First-principles data

When a (100) slab of molybdenum diphosphide (space group #36) (film thickness 9.4 Å) is calculated with LDA, the electron work function is 4.69 eV.
We ran PBE on a (100) slab of BiGaNi2 (space group #31) (film thickness 4.0 Å) and found that its electron work function is 4.32 eV.
We ran vdW-DF-cx on a (111) slab of fluorite-type nickel disilicide (film thickness 6.2 Å) and found that its electron work function is 4.56 eV. In the lab, NiSi2 (Fm-3m) shows a work function of 5.03 eV.
When the (110) surface of L10 FeNi (space group P4/mmm) (5.2 Å film) is calculated with PBEsol, the electron work function is 4.77 eV.
We ran PBE on an I-on-S substitution in a sheet of tantalum disulfide (1 in every 24 substituted) (remark: doubtful) and found that its electron work function is 5.84 eV.
When a (11-20) slab of titanium monosulfide (space group #187) (film thickness 6.4 Å) is calculated with PBE, the electron work function is 3.67 eV.
When the (10-10) surface of Hf2S (space group P63/mmc) (5.8 Å film) is calculated with PBEsol, the electron work function is 4.02 eV.
When a (111) film of ZnPt3 (~9 Å thick, outermost Zn replaced by Al) is calculated with PBE, the electron work function is 5.18 eV.
We ran r2SCAN on a (010) slab of Al2PtTa (space group #26) (film thickness 11.3 Å) and found that its electron work function is 4.08 eV.
We ran PBE on a (110) film of InAu (~8 Å thick, outermost Au replaced by Ni) and found that its electron work function is 4.29 eV.
We ran PBEsol on a (110) slab of niobium phosphide (space group #109) (film thickness 7.0 Å) and found that its electron work function is 3.99 eV.
When a (100) slab of NiPdSi2 (space group #31) (film thickness 6.8 Å) is calculated with PBEsol, the electron work function is 4.73 eV.
We ran PBE on the (010) surface of ScTiN2 (space group Pmmn) (8.8 Å film) and found that its electron work function is 2.65 eV.
When a (10-10) slab of VTi2CN2 (space group #164) (film thickness 7.8 Å) is calculated with PBE (remark: doubtful), the electron work function is 3.79 eV.
When a (100) slab of TiSiGe (space group #12) (film thickness 20.6 Å) is calculated with LDA, the electron work function is 4.34 eV.
When a (010) slab of Sn2AgCo (space group #31) (film thickness 13.8 Å) is calculated with WC, the electron work function is 4.37 eV.
When a (10-10) slab of niobium carbide (space group #194) (film thickness 10.7 Å) is calculated with PBE, the electron work function is 3.54 eV. When NbC (Fm-3m) is measured, the work function is 4.02 eV (298 K).
We ran vdW-DF-cx on a (010) slab of MoTaV2C4 (space group #12) (film thickness 6.0 Å) and found that its electron work function is 4.23 eV.
When a (100) slab of Ti2Hf (space group #12) (film thickness 7.3 Å) is calculated with BLYP, the electron work function is 3.51 eV.
We ran r2SCAN on a (001) slab of iron (space group #225) (film thickness 15.3 Å) (remark: doubtful) and found that its electron work function is 4.99 eV. In the lab, Fe (Im-3m) shows a work function of 4.67 eV ((001) face).
We ran r2SCAN on a (001) slab of Al2CuMg (space group #63) (film thickness 7.0 Å) and found that its electron work function is 4.05 eV.
When the (010) surface of CoFe (space group P21/m) (12.0 Å film) is calculated with PBE, the electron work function is 4.83 eV.
We ran LDA on a sheet of AlVSe4 (space group P2/m) (1 layer) (remark: doubtful) and found that its electron work function is 5.63 eV.
When the (110) surface of RhPt (space group P4/mmm) (9.6 Å film) is calculated with revPBE, the electron work function is 5.24 eV.